Computed values

At the r2SCAN level, cubic K2SnCl6 in Fm-3m shows a formation energy from the elements of -1.7 eV atom⁻¹. Experimentally, K2SnCl6 (Fm-3m) has a formation enthalpy of -1482 kJ/mol (powder, 298 K, experimental value quoted from the HSC Chemistry 8 database).
At the MACE-MPA-0 (machine-learned potential) level, Sr2HfSbO6 in P21/c shows a formation energy from the elements of -2.8 eV atom⁻¹.
According to HSE06+BSE, rhombohedral BaBi2Al2O7 in No. 155 (-2% uniaxial strain along [0001]) has an Eb (lowest direct exciton) of 0.735 eV, a lowest bright exciton energy of 3.889 eV and a refractive index at 589 nm including excitonic effects of 2.033.
At the v2-sregTM level, monoclinic NbWS2Se2 in No. 6 (+0.8% biaxial strain in the (001) plane) shows a density of states within about 0.4 eV of the Fermi energy of 0.365 states/eV per atom.
According to r2SCAN, hexagonal LaZnAl in No. 186 (+2.25% shear strain between [11-20] and [1-100]) has an average nearest-neighbor distance of 2.826 Å, a minimum first-shell coordination distance d_min of Zn of 2.677 Å and a longest Zn bond length in the first coordination shell of 2.742 Å.
At the PBEsol+DMFT level, B19 TiAu (-0.75% uniaxial strain along [010]) shows a largest persistent d-electron local moment in the paramagnet of 0.577 μ_B, a largest equal-time local magnetic moment of any d shell of 1.743 μ_B and a mass enhancement m*/m of 1.616.
At the PBEsol level, orthorhombic SrNi3O4 in No. 65 shows a lowest zone-centre optic mode frequency (negative when imaginary) of 23.23 1/cm.
According to r2SCAN, rhombohedral Na5CuAs2 in No. 166 has an electron effective mass m* of 0.18 m0.
At the rSCAN level, orthorhombic CsAu2Br3 in No. 63 (remark: doubtful: it includes the strain energy of another functional's geometry) shows a formation energy from the elements of -0.8 eV atom⁻¹.
According to r2SCAN, orthorhombic PbSi5 in No. 42 (-2% uniaxial strain along [100]) has a lattice constant a of 3.898 Å, a lattice constant b of 9.671 Å, a cell length c of 30.43 Å, a mass per unit volume of 4.025 g/cc, an average nearest-neighbor distance of 2.396 Å and a minimum first-shell coordination distance d_min of Si of 2.340 Å.
At the r2SCANh level, monoclinic C10H8N2 in No. 14 (at 4.5 GPa) shows a calculated min. direct gap of 3.717 eV.
At the LAK level, tetragonal TaPt6Ga in No. 123 shows a density of states within about 0.2 eV of the Fermi energy of 0.180 states/eV per atom.
According to HSE06, tetragonal MgYAu2 in No. 123 (remark: without LO-TO splitting) has a top zone-centre optical mode of 219 1/cm.
At the PET-OMat-S (machine-learned potential) level, tetragonal Zr3Au5 in No. 123 shows a formation energy from the elements of -0.6 eV atom⁻¹.
At the rev-vdW-DF2 level, trigonal NbV2Se4Te2 in No. 156 (no spin) shows a lattice constant a of 3.399 Å, a cell length c of 20.21 Å, a mass per unit volume of 6.290 g/cc and an average nearest-neighbor distance of 2.602 Å.
According to PBEsol, cubic Ag4TeO4S in No. 198 (at 10 GPa) has a hole effective mass mh* harmonically averaged over directions of 5.615 m0.
At the HISS level, monoclinic Ba2Au6Tl5In in No. 6 shows a density of states within about 0.4 eV of the Fermi energy of 0.331 states/eV per atom.
At the HISS level, rhombohedral MgCoNi3O8 in No. 166 (-1.5% biaxial strain in the (11-20) plane) shows a calculated energy gap of 0.0 eV.
At the PBEsol level, Ta2WO8 in Cm shows a density of states within about 0.4 eV of the Fermi energy of 0.068 states/eV per atom.
At the HSE06 level, orthorhombic CoPtNi4Si6 in No. 25 shows a calculated energy gap of 0.0 eV.
At the HSE06 level, orthorhombic MnFe2SiGe in No. 51 (remark: doubtful: it includes the strain energy of another functional's geometry) shows an energy relative to the P2/m ordering of 8.948 meV/atom.
At the HSE06 level, tetragonal Ba2Ca2AsBiS in No. 107 shows a calculated min. direct gap of 1.033 eV and a hole effective mass mh* harmonically averaged over directions of 0.286 m0.
At the HSE06 level, tetragonal TiNb4C4 in No. 87 (remark: doubtful: it includes the strain energy of another functional's geometry) shows a formation energy from the elements of -0.8 eV atom⁻¹.
At the r2SCAN+D3(BJ) level, 1T'-TaTe2 in C2/m (+1.5% biaxial strain in the (100) plane) shows a density of states within about 0.2 eV of the Fermi energy of 0.375 states/eV per atom, a strain energy per atom of 2.433 meV/atom and a half-trace of the in-plane stress tensor (compression negative) of 0.945 GPa.
According to r2SCAN, trigonal NiAgPd2In2 in No. 156 (-1% biaxial strain in the (11-20) plane) has a lattice constant a of 4.469 Å, a cell length c of 5.512 Å, a mass per unit volume of 10.51 g/cc, an average nearest-neighbor distance of 2.671 Å, a minimum first-shell coordination distance d_min of Ag of 2.711 Å and a longest Ag bond length in the first coordination shell of 3.151 Å.
According to HSE06, tetragonal MgTl2CdF6 in No. 123 has a calculated min. direct gap of 5.110 eV and a hole effective mass mh* harmonically averaged over directions of 1.776 m0.
At the LDA level, rhombohedral Y5N in No. 166 shows a calculated energy gap of 0.0 eV.
At the HSE06 level, rhombohedral LuCuO2 in No. 166 (-2.4% uniaxial strain along [1-100]) shows a calculated energy gap of 3.8 eV.
According to EAM (force field), tetragonal TiAu4 in No. 87 (-3% uniaxial strain along [110]) has a strain energy per atom of 2.689 meV/atom and an applied uniaxial stress (σ > 0 for tension) of -1.582 GPa.
At the BLYP level, Mn3Sn in Fm-3m (-1.5% uniaxial strain along [001]) (remark: not the ground state) shows a calculated energy gap of 0.0 eV. Experiment gives unstrained Mn3Sn (P63/mmc) a band gap of 0 eV (a metal, no gap).
At the LAK level, tetragonal PdNiSn2 in No. 99 (+4.5% biaxial strain in the (001) plane) shows a calculated energy gap of 0.0 eV.
According to HSE06, trigonal TlSnSbBr6 in No. 149 (-2.4% biaxial strain in the (0001) plane) has a lattice constant a of 7.306 Å, a cell length c of 7.593 Å, a mass per unit volume of 4.372 g/cc, an average nearest-neighbor distance of 2.888 Å, a minimum first-shell coordination distance d_min of Sb of 2.807 Å and a longest Sb bond length in the first coordination shell of 2.807 Å.